Crystal & Space group & Case & Theory & Remark & Result & experiment \\
\hline
PtCoPd6 & R-3m & - & GGA-PBEsol & - & net magnetization 0.37 Bohr magnetons per atom & - \\
ordered Ga$_{0.25}$Al$_{0.75}$Sb & Pmm2, no. 25 & - & GGA-PBEsol & - & cell volume per atom 27.9 Å3/atom & - \\
ordered In$_{0.75}$Ga$_{0.25}$Te & I422, no. 97 & at a pressure of 1.5 GPa & r²SCAN & - & volume change -5.502 % & - \\
ZnO (zinc oxide) & P6$_3$/mmc, no. 194 & - & r2SCAN+rVV10 & doubtful: it includes the strain energy of another functional's geometry & E − E$_{WZ}$ 306.2 meV atom⁻¹ & - \\
NaAgHgO$_2$ & I4mm, no. 107 & at a pressure of 7.5 GPa & GGA-PBEsol & - & mean density of states in a window of roughly ±0.2 eV centred on E$_F$ 0.128 states/eV per atom & - \\
ScInO3 & R32 & +2% biaxial strain in the (0001) plane, other dimensions held & PBE0 & - & calculated energy gap 4.88 eV & - \\
DyNd$_4$Ni$_6$Pb$_{11}$ & Cmmm, no. 65 & - & GGA-PBE & - & lattice parameter a 15.39 Å; b lattice parameter 16.06 Å; c 4.278 Å & - \\
Mg$_2$Pb$_3$S$_4$Se & Imm2, no. 44 & - & r2SCAN+rVV10 & - & calculated energy gap 0.98 eV & - \\
Ni$_3$Au$_3$Sn$_2$ & Pmm2, no. 25 & - & optB88-vdW & - & calculated energy gap 0.00 eV & - \\
cubic strontium zirconate & Pm$\bar{3}$m, no. 221 & - & PET-OMat-S (machine-learned potential) & - & cell volume per atom 14.5 Å3/atom & SrZrO3 (Pnma): volume 13.79 Å³/atom (diffraction) \\
hexagonal rubidium antimonide & - & -1.5% [1$\bar{1}$00] uniaxial strain & PBE0@PBE & - & calculated minimum vertical band gap 1.439 eV & Rb3Sb (cubic, Li3Bi type, Fm-3m): band gap 1.0 eV (p-type) \\
Al8P7Sb & Cm & - & GGA-PBE & - & formation energy -0.54 eV atom⁻¹ & - \\
ordered W$_{0.5}$Mo$_{0.5}$O$_3$ & Pmm2, no. 25 & - & PET-MAD-S 1.6 (machine-learned potential) & - & frequency of the lowest Γ-point optical mode (negative values denote imaginary frequencies) -246.8 1/cm & - \\
LaTiGe3 & P63/mmc & - & GGA-PBE & - & formation energy -0.72 eV atom⁻¹ & - \\
Hf$_4$Sn$_2$SiGeO$_{16}$ & P$\bar{4}$m2, no. 115 & -1.6% [110] uniaxial strain & r²SCAN & - & average strain perpendicular to the loading direction 0.634 % & - \\
ordered GaSe$_{0.5}$S$_{0.5}$ & P3m1, no. 156 & +2% [11$\bar{2}$0] uniaxial strain & PBE+D3(BJ) & - & cell volume per atom 23.3 Å3/atom & - \\